Simulation summary

Task: estimate the revTPSS result for C (space group Fd-3m) (remark: without LO-TO splitting).
Answer: highest phonon wavenumber at q = 0 (without LO–TO splitting) 1301 cm-1
Experiment gives it a highest zone-centre phonon of 1332 cm⁻¹ (diamond, single crystal, Raman).

Q: What does PBEsol, harmonic, on the crystal relaxed again in that give for cubic SrTiO3 (space group Pm-3m) (remark: without LO-TO splitting)?
A: The highest phonon wavenumber at q = 0 (without LO–TO splitting) is 533 cm-1.
In experiments on SrTiO3 (Pm-3m), the highest zone-centre phonon is 544 cm⁻¹ (cubic perovskite, single crystal, 300 K, infrared ellipsometry).

Task: estimate the PET-OMat, harmonic, on a structure that the potential relaxed and DFT didn't result for cubic cesium silver bismuth bromide (remark: without LO-TO splitting).
Answer: highest phonon wavenumber at q = 0 (without LO–TO splitting) 163 cm-1
Experiment gives it a highest zone-centre phonon of 175 cm⁻¹ (single crystal, Raman spectroscopy at 532 nm).

Task: estimate the revTPSS result for germanium (Ge) (remark: without LO-TO splitting).
Answer: highest phonon wavenumber at q = 0 (without LO–TO splitting) 292 cm-1
When Ge (Fd-3m) is measured, the highest zone-centre phonon is 301 cm⁻¹ (Raman spectroscopy).

Task: estimate the LDA result for rock-salt CaSe (space group Fm-3m) (remark: without LO-TO splitting).
Answer: highest phonon wavenumber at q = 0 (without LO–TO splitting) 191 cm-1
In the lab, CaSe (Fm-3m) shows a highest zone-centre phonon of 168 cm⁻¹ (single crystal, infrared reflection).

Task: estimate the LAK result for antimonselite (antimony selenide) (remark: without LO-TO splitting).
Answer: highest phonon wavenumber at q = 0 (without LO–TO splitting) 233 cm-1
Experimentally, it has a highest zone-centre phonon of 213 cm⁻¹ (at 300 K, by Raman spectroscopy, on a single crystal).

Q: What does vdW-DF2 give for monoclinic gallium telluride (space group C2/m) (remark: without LO-TO splitting)?
A: The highest phonon wavenumber at q = 0 (without LO–TO splitting) is 241 cm-1.
Experimentally, it has a highest zone-centre phonon of 280 cm⁻¹ (monoclinic layered, 300 K, Raman spectroscopy).

Q: What does r2SCAN, harmonic give for tetragonal strontium molybdate (remark: without LO-TO splitting)?
A: The highest phonon wavenumber at q = 0 (without LO–TO splitting) is 902 cm-1.
In the lab, SrMoO4 (I41/a) shows a highest zone-centre phonon of 888 cm⁻¹ (spontaneous Raman).